Simulation summary

crystal	symmetry	case	functional	remark	result	lab value
Sc5RhPd4	P4/mmm	(101) surface, 12.8 Å film	DFT-HSE06	-	work function Φ 3.50 eV	-
ordered Sn0.25Ge0.75Se0.375Te0.625	#6	Ga on the Ge site (Ga_Ge) (site 3 of 6), 16.7% Ga doping	DFT-r2SCAN	-	length of lattice vector a 4.389 Å; length of lattice vector b 4.136 Å; lattice parameter c 24.52 Å; mean distance between the dopant and its 6 nearest neighbours 3.033 Å; atomic volume change ΔΩ/Ω_0 -1.374 %	-
ZrSn2S6	#162	freestanding sheet, layer count 1	DFT (LDA)	-	hole effective mass (harmonic mean over directions) 0.347 m₀	-
Ag8Cu	C2/m	(100) surface, 8.7 Å film	WC	-	surface formation energy 1.31 J/m2	-
PbCd3Se2Te2	Amm2	(010) surface, 15.1 Å film	DFT-r2SCAN	-	electron affinity (EA) 3.64 eV	-
In2Ga6AsSe7	#1	dopant pair: middle	SCAN+rVV10	-	net magnetic moment of the simulation cell (spin only) 0.000 Bohr magnetons; largest on-site spin moment 0.000 Bohr magnetons	-
TiW7	#123	neutral O interstitial (O_i), 32-atom supercell	DFT-r2SCAN	-	maximum host-atom displacement Δr_max 0.304 Å	-
(11-20) ZrCrAlC surface	#187	thickness t = 6.1 Å	MACE-MPA-0 (machine-learned potential)	-	surface formation energy 1.80 J/m2	-
YSc4AlN6	#8	Se on the N site (Se_N) (next to 1 Al, 3 Sc and 2 Y), on 1 of 12 sublattice sites	PET-MAD-S 1.6+D3(BJ) (machine-learned potential)	-	substitution energy E_sub 3.13 eV	-
CoPtIr2Ge2Si6	#6	-	DFT-r2SCAN	-	density of states within about 0.4 eV of the Fermi energy 0.265 states/eV per atom; ΔE_mix vs. R3m CoIrGeSi3 and R3m PtIrGeSi3 8.777 meV/atom	-
Ta3CN2	P-6m2	H substituting for N (site 1 of 2), 1 in 16	OFR2	doubtful: it includes the strain energy of another functional's geometry	substitution energy E_sub 4.19 eV	-
Ga3BP4	#115	Zn on the Ga site (Zn_Ga) (site 2 of 2), on 1 of 12 sublattice sites	DFT-PBEsol	-	substitution energy E_sub 0.60 eV	-
(001) D0a NbNi3 surface	-	thickness t = 13.5 Å	DFT-PBEsol	-	density of states within about 0.2 eV of the Fermi energy 0.659 states/eV per atom	-
Sr2Pd6Ge3	#157	Zr on the Sr site (Zr_Sr), on 1 of 6 sublattice sites	DFT-r2SCAN	-	density of states within about 0.4 eV of the Fermi energy 0.492 states/eV per atom	-
Sr3ScTa2O9	P-3m1	neutral Sc-on-Sr antisite (site 2 of 2), 30-atom cell	r²SCAN+SOC	-	density of states within about 0.4 eV of the Fermi energy 0.171 states/eV per atom	-
K2TlCl3	#71	-	DFT-r2SCAN	-	enthalpy of formation -1.88 eV/atom	-
Fr4OCl2	-	(100)-cut slab, thickness t ≈ 14 Å (ordered-cell indices), Cs substitution at the outermost Fr sites	DFT-r2SCAN	-	ionization energy 2.11 eV	-
TaRu2Fe	#225	neutral Ru-on-Ta antisite defect (Ru_Ta), 32-atom supercell	DFT-r2SCAN	-	average nearest-neighbor outward relaxation at the defect site -0.013 Å; maximum host-atom displacement Δr_max 0.017 Å	-
(100) Sr3SiO surface	#62	thickness t = 14.1 Å	r²SCAN+rVV10	-	theoretical direct band gap 0.192 eV	bulk Sr3SiO (Pnma): band gap = 0.84 eV (powder, diffuse reflectance)
tetragonal Zn2TiO4	-	-	DFT-r2SCAN	-	enthalpy of formation -2.36 eV/atom	formation enthalpy = -1649.8 kJ/mol (tetragonal, 298 K)
Zr3CoAl3Sn2	#189	-	MACE-MPA-0 (machine-learned potential)	-	mean atomic volume 18.9 A^3/atom	-
MgZnFe2Pd12	I4/mmm	-	TM	-	theoretical VBM–CBM gap 0.00 eV	-
Mn3B2O6	Pnnm	F substituting for O (site 2 of 2), 1 in 24	DFT-HSE06	not the ground state	substitution energy E_sub 2.11 eV	-
YSeF	P63/mmc	-	DFT-r2SCAN	-	mean atomic volume 21.4 A^3/atom	YSeF (Pnma): volume = 21.28 Å³/atom (diffraction)
RuCo2Ni3Al6	P2/m	In substituting for Al (site 2 of 3), 4.17% In	DFT-PBEsol	-	length of lattice vector a 6.343 Å; length of lattice vector b 2.946 Å; lattice parameter c 8.082 Å; mean distance between the dopant and its 14 nearest neighbours 2.729 Å; atomic volume change ΔΩ/Ω_0 1.255 %	-
Zr3Ir	#5	Cu on the Ir site (Cu_Ir), on 1 of 8 sublattice sites	DFT-HSE06	-	density of states within about 0.4 eV of the Fermi energy 0.841 states/eV per atom	-
Ti2In5	#127	-	DFT-r2SCAN	-	mean atomic volume 21.5 A^3/atom	-
CBiO3	#166	freestanding sheet, layer count 2	DFT (LDA)	-	theoretical direct band gap 2.062 eV	-
Sc3InGa2N6	Pm	O substituting for N (next to 3 Ga and 3 Sc), 1 in 12	DFT-r2SCAN	-	theoretical largest energy gap near the Fermi level 1.445 eV; theoretical energy gap between occupied and unoccupied states 0.000 eV	-
Mg3Nb6O11	P-3m1	W substituting for Mg (6-fold site), 1 in 6	PBEsol+SOC	-	net magnetic moment of the simulation cell (spin only) 2.074 Bohr magnetons; largest on-site spin moment 1.125 Bohr magnetons; maximum absolute m_orb over all atomic sites 0.128 Bohr magnetons	-
Ni5Ga2Si	#139	neutral Si monovacancy (V_Si), 32-atom supercell	DFT-r2SCAN	doubtful: the average over energy may be far from the value at the Fermi level itself, and can even change the other way	density of states within about 0.4 eV of the Fermi energy 0.772 states/eV per atom	-
(110) BeSiSb2 surface	#122	thickness t = 12.3 Å	DFT-r2SCAN	-	electron affinity (EA) 4.69 eV	-